TaWSe4 in Cmm2 was studied in r²SCAN+rVV10, where its density of states within about 0.2 eV of the Fermi energy equals 0.437 states/eV per atom.
Al2Ni7 in P-3m1 was studied in GGA-PBEsol, where its density of states within about 0.2 eV of the Fermi energy equals 0.883 states/eV per atom.
Al2SSe2 in I41md (external pressure of 1 GPa) was studied in AM05, where its effective mass of electrons equals 0.43 m0.
Within GGA-PBEsol, InAu3Ni in I4mm (external pressure of 20 GPa) is found to have a density of states within about 0.2 eV of the Fermi energy of 0.442 states/eV per atom.
Within PET-OMat-S (machine-learned potential), RuSrBa2O6 in Fm-3m (remark: without LO-TO splitting) is found to have a highest phonon wavenumber at q = 0 (without LO–TO splitting) of 719 cm^-1.
Within PET-OMAD-S (machine-learned potential), AlGaInScAs4 in Pm (external pressure of 1 GPa) is found to have a volume per atom of 24.9 Å^3/atom.
MnMg2N3 in P-1 (uniaxially strained by -1% along [001]) was studied in GGA-PBEsol, where its longest N–X distance (X = first-shell neighbor) equals 1.811 Å and its average strain perpendicular to the loading direction equals 0.823 %.
Within HSE06, HfLu2SrO6 in R-3 (under biaxial strain of +2% in the (0001) plane) is found to have a lattice parameter a of 5.987 Å, a unit-cell parameter c of 14.89 Å, a calculated density of 7.672 g/cc, an average nearest-neighbor distance of 2.169 Å, a minimum first-shell distance around Sr of 2.558 Å and a longest Sr–X distance (X = first-shell neighbor) of 2.558 Å.
Sn3Cu2Ag4Au3 in P3m1 was studied in SG4, where its density of states within about 0.4 eV of the Fermi energy equals 0.349 states/eV per atom.
Ag3CuSe2 in R-3m was studied in GGA-PBEsol, where its effective mass of electrons equals 0.30 m0.
GaInAl2N4 in C2/m (-0.75% uniaxial strain along [001]) was studied in GGA-PBEsol, where its volume per atom equals 9.6 Å^3/atom.
fluorite-type SiO2 in Fm-3m was studied in HSE06, where its calculated density equals 4.351 g/cc, its average nearest-neighbor distance equals 1.953 Å, its lattice parameter a equals 4.510 Å and its smallest separation between any silicon atom and another atom equals 1.953 Å. In experiments on SiO2 (phase not stated), the density is 2.65 g/cm³ (crystalline).
chalcopyrite InCuTe2 was studied in B1WC, where its calculated energy gap equals 0.89 eV. Measurements on it find a band gap of 1.06 eV.
Within r²SCAN+D3(BJ), C16H10ZnN4O2 in P-1 (external pressure of 6 GPa) (remark: doubtful: the cell isn't fully relaxed) is found to have a direction-averaged hole mass mh (harmonic mean) of 1.500 m0.
Within r²SCAN, TaSnS3Se in Pm is found to have a density of states within about 0.2 eV of the Fermi energy of 0.392 states/eV per atom.
Within GFN1-xTB (tight binding), Al3GaBP5 in R3m is found to have a bulk modulus K of 81 GPa.